Calculated properties

HSE06 hybrid DFT gives rhombohedral Mg₂Be₂TiN₄ in No. 166 a dS/dΩ of the strongest Raman line with ω > 50 cm⁻¹ (HSE06) of 512.2 10⁻⁹ per cm and steradian, a HSE06 differential Raman cross section per unit volume summed over all non-LO lines above 50 cm⁻¹ of 1633.9 10⁻⁹ per cm and steradian, an integrated intensity of the strongest Raman mode normalized to the total spectral area, calculated with HSE06 of 31 % and an ω_max(Γ) in HSE06 without LO-TO splitting of 921 1/cm.
HSE06 hybrid DFT predicts that wurtzite BAs in No. 186 has a dS/dΩ of the strongest Raman line with ω > 50 cm⁻¹ (HSE06) of 1104.9 10⁻⁹ per cm and steradian, a HSE06 differential Raman cross section per unit volume summed over all non-LO lines above 50 cm⁻¹ of 2259.0 10⁻⁹ per cm and steradian, an integrated intensity of the strongest Raman mode normalized to the total spectral area, calculated with HSE06 of 49 % and an ω_max(Γ) in HSE06 without LO-TO splitting of 723 1/cm. When BAs (zinc blende, F-43m) is measured, the highest zone-centre phonon is 698 cm⁻¹ (single crystal, 294 K, Raman spectroscopy).
HSE06+D3 predicts that InSbS3 in R3m has a dS/dΩ of the strongest Raman line with ω > 50 cm⁻¹ (HSE06) of 8302.2 10⁻⁹ per cm and steradian, a HSE06 differential Raman cross section per unit volume summed over all non-LO lines above 50 cm⁻¹ of 31817.4 10⁻⁹ per cm and steradian, an integrated intensity of the strongest Raman mode normalized to the total spectral area, calculated with HSE06 of 26 % and an ω_max(Γ) in HSE06 without LO-TO splitting of 310 1/cm.
HSE06+D3 predicts that orthorhombic SeCl₂ in No. 19 has a dS/dΩ of the strongest Raman line with ω > 50 cm⁻¹ (HSE06) of 1927.8 10⁻⁹ per cm and steradian, a HSE06 differential Raman cross section per unit volume summed over all non-LO lines above 50 cm⁻¹ of 10955.7 10⁻⁹ per cm and steradian, an integrated intensity of the strongest Raman mode normalized to the total spectral area, calculated with HSE06 of 18 % and an ω_max(Γ) in HSE06 without LO-TO splitting of 407 1/cm.
HSE06 hybrid DFT gives 3R-CuInO₂ a dS/dΩ of the strongest Raman line with ω > 50 cm⁻¹ (HSE06) of 19.1 10⁻⁹ per cm and steradian, a HSE06 differential Raman cross section per unit volume summed over all non-LO lines above 50 cm⁻¹ of 32.0 10⁻⁹ per cm and steradian, an integrated intensity of the strongest Raman mode normalized to the total spectral area, calculated with HSE06 of 60 % and an ω_max(Γ) in HSE06 without LO-TO splitting of 675 1/cm. Experimentally, CuInO2 (R-3m) has a highest zone-centre phonon of 678 cm⁻¹ (3-layer polytype, powder, Raman).
HSE06 hybrid DFT predicts that cubic SrGe₂Br₆ in No. 205 has a dS/dΩ of the strongest Raman line with ω > 50 cm⁻¹ (HSE06) of 92.7 10⁻⁹ per cm and steradian, a HSE06 differential Raman cross section per unit volume summed over all non-LO lines above 50 cm⁻¹ of 423.0 10⁻⁹ per cm and steradian, an integrated intensity of the strongest Raman mode normalized to the total spectral area, calculated with HSE06 of 22 % and an ω_max(Γ) in HSE06 without LO-TO splitting of 236 1/cm.